Simulation summary

SrHfP2 (space group R-3m)
functional: SevenNet-l3i5 (machine-learned potential)
enthalpy of formation: -1.2 eV/atom

HfTi2VO8 (space group Pmmm, orthorhombic), +1.8% shear strain between [010] and [001]
functional: CHGNet 0.3.0 (machine-learned potential)
energy relative to the unstrained structure: 0.395 meV per atom
τ: 0.631 GPa

ordered Ga0.5Al0.5P0.5As0.5 (space group R3m, rhombohedral)
functional: GGA-PBEsol
volume: 22 Å^3/atom

MgScYO4 (space group Aem2), at 6 GPa
functional: GGA-PBE
electron effective mass: 1.13 m0

ordered Sn0.2Ge0.8S0.2Te0.8 (space group R3m, rhombohedral), +0.8% biaxial strain in the (0001) plane
functional: rev-vdW-DF2
out-of-plane strain normal to (0001): -0.810 %

MnFeCo4Ni2 (space group P3m1), +2% biaxial strain in the (0001) plane
functional: WC
D(E) averaged from about 0.2 eV below to about 0.2 eV above EF: 1.117 states/eV per atom
DOS spin polarization near EF: -34.25 %
highest spin magnetic moment among all atomic sites: 2.489 μB

Ca2MgZn3O6 (space group R3), -3% biaxial strain in the (0001) plane, other dimensions held
functional: GGA-PBE
hole eff. mass (directional harmonic avg.): 2.108 m0
energy relative to the unstrained structure: 18.27 meV per atom
average of the two in-plane principal stresses (tension taken as positive): -7.164 GPa

ordered In0.5GaAl0.5O3 (space group R3, rhombohedral)
functional: GGA-PBEsol
volume: 10 Å^3/atom

antiperovskite Na3OCl
functional: GGA-PBE
hole eff. mass (directional harmonic avg.): 1.749 m0

ZrReSe4 (space group P-6m2), +2.4% uniaxial strain along [11-20]
functional: LDA
D(E) averaged from about 0.2 eV below to about 0.2 eV above EF: 0.574 states/eV per atom

PbSnCO (space group R3m, rhombohedral)
functional: rev-vdW-DF2
volume: 19 Å^3/atom

ordered PtSe0.5Te0.5, isolated sheet, on the lattice of Pt2STe
functional: PET-OMat-S (machine-learned potential)
remark: without LO-TO splitting
top zone-centre optical mode: 191 1/cm

Mo2S3Se (space group P3m1), +3% biaxial strain in the (0001) plane, other dimensions held
functional: LAK
calculated VBM–CBM gap: 0.4 eV
measured: Mo2S3Se (alloy, P63/mmc): optical gap = 1.79 eV (1 layer, photoluminescence)

MnVNP (space group Cc), -0.8% biaxial strain in the (001) plane
functional: MACE-MPA-0 (machine-learned potential)
volume: 11 Å^3/atom

RbLiBi2O6 (space group R32)
functional: PW91
remark: doubtful: so small a gap may close between the k-points
calculated VBM–CBM gap: 0.0 eV

WSeTe, isolated sheet, +2% uniaxial strain in its plane, at right angles to a shortest lattice vector, other dimensions held
functional: MACE-MPA-0 (machine-learned potential)
energy relative to the unstrained structure: 4.560 meV per atom
uniaxial stress (tension positive): 2.125 N/m